Computed values

compound	space group	functional	remark	highest phonon wavenumber at q = 0 (without LO–TO splitting) [1/cm]	experimental value
AuCsF5	No. 12	HSE06	without LO-TO splitting	615	-
ordered Mg0.25Hg0.25Zn0.5S	No. 115	HSE06	without LO-TO splitting	382	-
Ag2Ba2S2Se	No. 12	PBEsol	without LO-TO splitting	249	-
InP	-	Vashishta (force field)	without LO-TO splitting	320	highest zone-centre phonon 302 cm⁻¹ (zinc blende, confocal micro-Raman)